DFT results

[TASK] Ba3TiO5 (Amm2, no. 38): calculated band-gap energy = 2.65 eV
[r2SCAN] BaLaThAu3Bi4 (Cc, no. 9): calculated band-gap energy = 0.57 eV
[r2SCAN] SrPbLa2Ni2Ru2O12 (P1, no. 1): calculated band-gap energy = 1.17 eV
[HSE06] Lu2ScGaO6 (P21/c, no. 14): calculated band-gap energy = 6.50 eV
[G0W0 with spin-orbit coupling] ordered Ga0.75Al0.25N (I-42m, no. 121): calculated band-gap energy = 4.01 eV; vs experiment: Ga0.75Al0.25N (alloy, P63mc): band gap 3.95 eV (film, 106 nm, 300 K, spectroscopic ellipsometry)
[HSE06] SeO2 (P212121): calculated band-gap energy = 4.36 eV
[r2SCAN] MgTaN2 (P63/mmc, no. 194): calculated band-gap energy = 0.00 eV
[G0W0 with spin-orbit coupling] Lu2Zr4O11 (Cm, no. 8): calculated band-gap energy = 5.97 eV
[HSE06] AlSi4C4N (Cmc21, no. 36): calculated band-gap energy = 3.41 eV
[r2SCAN] Cu3AlS4 (I-42m): calculated band-gap energy = 0.00 eV
[HSE06] KGa3Al2SnP6 (P3m1, no. 156): calculated band-gap energy = 1.25 eV
[r2SCAN] Ta2MnB2 (P4/mbm): calculated band-gap energy = 0.00 eV
[HSE06] Li3BaSrNbN4 (Cc, no. 9): calculated band-gap energy = 3.19 eV
[HSE06] GaN3 (P-43m, no. 215): calculated band-gap energy = 4.42 eV
[HSE06] ordered SnSe0.2S0.8 (Ama2, no. 40): calculated band-gap energy = 0.88 eV; vs experiment: SnSe0.2S0.8 (alloy, orthorhombic, Pnma): smallest direct gap 1.2 eV (film, UV-Vis transmission)
[r2SCAN+rVV10] Si2P2S (Cmc21, no. 36): calculated band-gap energy = 1.84 eV
[HSE06] TlCuO (P41): calculated band-gap energy = 1.46 eV
[HSE06] SmErO3 (Pnma, no. 62) (remark: 4f levels left out): calculated band-gap energy = 6.32 eV
[HSE06] Cs4Mg3Br4Cl6 (I4/mmm): calculated band-gap energy = 4.98 eV
[r2SCAN+U] pyrochlore Dy2V2O7 (remark: 4f levels left out): calculated band-gap energy = 0.48 eV
[PBEsol] Ti5O3N4 (C2/m, no. 12): calculated band-gap energy = 0.00 eV
[r2SCAN] ScAlO3 (scandium orthoaluminate) (P63cm, no. 185): calculated band-gap energy = 5.16 eV
[HSE06] Cs2KCuSiTe4 (P212121), no spin: calculated band-gap energy = 2.19 eV
[HSE06] Ca2BAsN4 (I-4, no. 82): calculated band-gap energy = 4.68 eV